Calculated properties

Formula; Space group; Case; Functional; Remark; Result; lab value
PbFCl-type lanthanum oxide chloride; -; r2SCAN-optimized structure; B3LYP; -; theoretical smallest direct band-gap energy Eg,dir 6.09 eV; -
α-anhydrous cadmium sulfate; #31; -; HSE06+D3; -; formation enthalpy -1.49 eV per atom; formation enthalpy = -933.4 kJ/mol, or -1.612 eV/atom (single crystal, 298 K)
C49 zirconium disilicide; -; -; BEEF-vdW, with its ensemble's spread; -; formation enthalpy -0.63 eV per atom; formation enthalpy = -162 kJ/mol
antifluorite dimagnesium germanide; -; -; HSE; -; a 6.379 Å; a = 6.394 Å (295 K, powder X-ray diffraction)
Ba₂CoO₆W; #225; -; r2SCANh; -; theoretical bandgap energy 2.21 eV; optical gap = 2.6 eV (single crystal, surface photovoltage at room temperature)
Heusler GeLiPd₂; -; -; BLYP; -; formation enthalpy -0.55 eV per atom; -
chalcopyrite MgSiP2; I-42d; -; GGA-PBEsol; -; formation enthalpy -0.41 eV per atom; -
zincospiroffite (O₈Te₃Zn₂); -; -; r2SCAN+D4; -; theoretical bandgap energy 3.82 eV; band gap = 3.75 eV (single crystal, optical absorption)
fluorite-type SrCl2; Fm-3m; -; HSE06+D3; without LO-TO splitting; top zone-centre optical mode 191 cm⁻¹; -
AlCl3; C2/m; -; revTPSS; it relaxed far from the starting structure; "a 5.986 Å; cell parameter along the b axis 10.367 Å; unit cell dimension c 7.599 Å; unit-cell angle β 104.48 °"; a = 5.914, b = 10.234, c = 6.148 Å (diffraction structure refinement, on the paper's own axes)
pyrite-type nickel diselenide; #205; -; MS2; -; theoretical bandgap energy 0.00 eV; -
farringtonite Mg3(PO4)2; P21/c; -; revTPSS; -; formation enthalpy -2.65 eV per atom; formation enthalpy = -3743.3 kJ/mol (298 K)